Experiment gives KF (Fm-3m) a static permittivity of 5.5 (table mostly at 300 K). Calculations on rock-salt potassium fluoride with DFT (PBEsol) yield a static k value of 6.

With DFT (PBE), we obtain for Pb2GeSn (space group P3m1, trigonal) (remark: doubtful) an a of 4.219 Å, a lattice parameter c of 9.184 Å and an avg. NN distance at the Pb site (4 neighbors) of 3.212 Å.

Calculations on ScInN2 (space group C2/m) (+2.25% shear strain between [100] and [010]) with DFT (PBEsol) yield a nearest-neighbor distance averaged over all atoms of 2.239 Å, a minimum distance from Sc to its nearest neighbors of 2.207 Å and a maximum first-shell bond length around scandium of 2.316 Å.

With PET-MAD-S 1.6 (machine-learned potential), we obtain for Zn2AgCo (space group P4/mmm, tetragonal) (+1% (001) biaxial strain) (remark: without LO-TO splitting) a top zone-centre optical mode of 236 cm^-1.

Calculations on lanthanum monotelluride (LaTe) (space group Fm-3m, cubic) (fixed CeTe cell) with DFT (LDA) yield a DOS within ~0.2 eV of EF of 0.525 states/eV per atom and an average band velocity magnitude at EF of 8.791 10⁵ m/s.

Calculations on Zr3Mo3Si2 (space group R32) (+1% biaxial strain in the (0001) plane) with PET-OMAD-S (machine-learned potential) yield a volume of 17 Å³ per atom.

With GLLB-SC, we obtain for O3-lithium cobalt oxide (-0.5% (11-20) biaxial strain) a calculated band gap of 2.5 eV.

With DFT (r2SCAN), we obtain for PbSnF4 (space group C2221) (+2% biaxial strain in the (010) plane, other dimensions held) an energy difference ΔE with respect to the unstrained lattice of 2.312 meV per atom and a mean biaxial stress (tension positive) of 1.539 GPa.

With hybrid DFT (HSE06), we obtain for NaLiGa2Te4 (space group P-42c) a calculated band gap of 1.6 eV.

Calculations on YGaAl4N6 (space group Cm) (+0.5% biaxial strain in the (001) plane) with DFT (PBE) yield an a of 17.15 Å, a unit-cell edge length b of 3.262 Å, a lattice parameter c of 5.158 Å, a density of 4.035 g/cc, a nearest-neighbor distance averaged over all atoms of 1.930 Å and a minimum distance from Y to its nearest neighbors of 2.145 Å.

Calculations on VCu2MgO4 (space group P-6m2, hexagonal) (-1.5% (0001) biaxial strain) with DFT (PBE) yield an a of 3.258 Å, a lattice parameter c of 10.04 Å, a density of 4.790 g/cc, a nearest-neighbor distance averaged over all atoms of 1.924 Å, a minimum distance from V to its nearest neighbors of 1.874 Å and a maximum first-shell bond length around vanadium of 1.881 Å.

Calculations on Hf2CaSrO6 (space group Pmm2, orthorhombic) with SevenNet-0 (machine-learned potential) yield a volume of 14 Å³ per atom.

With DFT (PBE), we obtain for Nb2LuLaO8 (space group I-4, tetragonal) (remark: doubtful) a mh* (harmonic average over directions) of 2.191 m0.

Experiment gives GeSe (Pnma) a volume of 22.91 Å³/atom (diffraction). Calculations on germanium selenide (GeSe) (space group P6_3mc, hexagonal) with rev-vdW-DF2 yield a volume of 29 Å³ per atom.

With DFT (r2SCAN), we obtain for SnMn3O (space group R-3m, rhombohedral) (fixed Mn3SnC cell) a DOS within ~0.4 eV of EF of 0.480 states/eV per atom and a highest spin magnetic moment among all atomic sites of 2.893 μ_B.

Calculations on hcp iridium (space group P6_3/mmc, hexagonal) (external pressure of 5 GPa) with GFN1-xTB (tight binding) (remark: without LO-TO splitting) yield a top zone-centre optical mode of 115 cm^-1.

As measured, LiAl (Fd-3m) has a formation enthalpy of -48.6 kJ/mol (experimental value quoted from Barin's thermochemical tables). Calculations on lithium aluminide (LiAl) (space group P4/mmm, tetragonal) with PET-OMat-S (machine-learned potential) yield an E_f of -0.1 eV per atom.

Calculations on tin dioxide (SnO2) (space group P6_222, hexagonal) with DFT (PBE) (remark: doubtful) yield a mh* (harmonic average over directions) of 6.493 m0.

Calculations on InGaAsSb (space group R3m) with PET-MAD-S 1.6 (machine-learned potential) yield a volume of 29 Å³ per atom.

With DFT (PBEsol), we obtain for Al2Ga2Sb3P (space group P3m1, trigonal) (+1.5% (0001) biaxial strain) a volume of 27 Å³ per atom.

With rev-vdW-DF2, we obtain for ReMoTe4 (space group P-6m2, hexagonal) (external pressure of 4 GPa) a DOS within ~0.2 eV of EF of 0.647 states/eV per atom.

Calculations on HfZrO4 (space group I-4m2, tetragonal) with GW (G0W0@PBE) yield a calculated Eg (direct) of 6.148 eV.

Calculations on V2Ti3ZrN6 (space group Pmm2, orthorhombic) (+1.6% (001) biaxial strain) with DFT (PBEsol) yield a maximum first-shell bond length around nitrogen of 2.220 Å and a relative change in the (001) interplanar spacing of -1.060 %.

Calculations on Co6PtFe (space group P4/mmm, tetragonal) with DFT (PBE) yield a DOS within ~0.2 eV of EF of 1.092 states/eV per atom, a spin polarization near EF of -68.20 % and a highest spin magnetic moment among all atomic sites of 2.594 μ_B.